DFT results

rock-salt lanthanum monotelluride by PBEsol -> bulk modulus K 62 GPa [experiment: bulk modulus 60.6 GPa]
ordered Cs0.5Rb0.5AuO (space group Immm) by MACE-MPA-0 (machine-learned potential) -> bulk modulus K 25 GPa
Ca6HfSe8 (space group Fm-3m) by PET-OMAD-S (machine-learned potential) -> bulk modulus K 42 GPa
Au4Ag (space group C2/m) by SevenNet-l3i5 (machine-learned potential) (remark: doubtful) -> bulk modulus K 125 GPa
TiVAs (space group P4/nmm) by MACE-MPA-0 (machine-learned potential) (remark: doubtful: the cell is unstable against strain in DFT) -> bulk modulus K 138 GPa
Co3LiGa2 (space group P4/mmm) by r2SCAN (remark: doubtful) -> bulk modulus K 132 GPa
ordered Zr2.5Ti0.5TaN (space group I4/mmm) by PBEsol -> bulk modulus K 170 GPa
Cs2Rb2AgAuP2 (space group C2) by PET-OMat-S+D3(BJ) (machine-learned potential) -> bulk modulus K 20 GPa